When CdZn₃Se₃Te (Imm2, orthorhombic) is calculated with HSE, the atomic volume is 26.0 Å3/atom. When AgCu3Zn4 (P4/mmm) (+1.5% uniaxial strain along [001]) is calculated with GGA-PBEsol (remark: doubtful: the k-mesh, or the interpolation on it, may be too coarse), the E_strain is 0.143 meV/atom and the stress along the uniaxial loading direction (positive for tension) is 0.029 GPa. We ran rev-vdW-DF2 on strontium chloride (SrCl₂) (P3̄m1, trigonal) and found that its atomic volume is 31.3 Å3/atom. When SrCl2 (Fm-3m) is measured, the volume is 28.23 Å³/atom (diffraction). We ran r²SCAN on In7GaP2As6 (Pmm2) (-1% biaxial strain in the (001) plane) and found that its maximum distance from As to its first-shell neighbors is 2.654 angstrom and its (001) out-of-plane strain is 1.049 %. We ran HISS on Ge₆H₁₄O₅ (C2, monoclinic) (at 3 GPa) and found that its average electron effective mass is 0.75 m_e. We ran LDA on antiperovskite Li₃SeH and found that its atomic volume is 11.6 Å3/atom. We ran rSCAN on SrB2S4 (I4/m) and found that its calculated bandgap energy is 3.21 eV. When D019 Fe₃Ga is calculated with TM, the magnetization M is 1.66 μ_B/atom.